DFT results

HSE06 predicts that Hg4MgSe2Te3 (space group Imm2, orthorhombic) has a calculated Eg (direct) of 0.280 eV. PBE0 gives ilmenite-type calcium stannate a cell volume per atom of 13.3 Å³ per atom. In the lab, CaSnO3 (R-3) shows a volume of 13.29 Å³/atom (diffraction). MACE-MPA-0 (machine-learned potential) gives Hf3TiIn (space group Imm2, orthorhombic) (+2% [100] uniaxial strain) a cell volume per atom of 21.3 Å³ per atom. r2SCAN gives wurtzite gallium nitride (space group P63mc, hexagonal) (+2.4% [11-20] uniaxial strain, lateral dimensions fixed) a strain energy of 6.830 meV atom⁻¹ and a uniaxial stress (tension positive) of 8.097 GPa.